Calculated properties

In the lab, bulk GaTaO4 (P2/c) shows a band gap of 4.61 eV (powder, diffuse reflectance). Calculations on the (110) surface of GaTaO4 (Pnc2) (8.5 Å film) with HISS yield a calculated bandgap energy of 5.89 eV.
With HSE, we obtain for Ba2HoTaO6 (I4/m) a calculated bandgap energy of 5.16 eV.